Computed values

Task: estimate the PET-OMat-S+D3(BJ) (machine-learned potential) result for WSSe (R3m, no. 160).
Answer: volume per atom 19 Å^3/atom

Task: estimate the GFN1-xTB (tight binding) result for Ir.
Answer: volume per atom 15 Å^3/atom
Experiment gives Ir (Fm-3m) a volume of 14.15 Å³/atom (diffraction).

Task: estimate the PET-OMat-S (machine-learned potential) result for Fe5Co3Ni2 (P4/mmm, no. 123).
Answer: volume per atom 11 Å^3/atom

Task: estimate the PET-OMat-S+D3(BJ) (machine-learned potential) result for Al3Ga3WO12 (R3, no. 146) (at 6 GPa).
Answer: volume per atom 9 Å^3/atom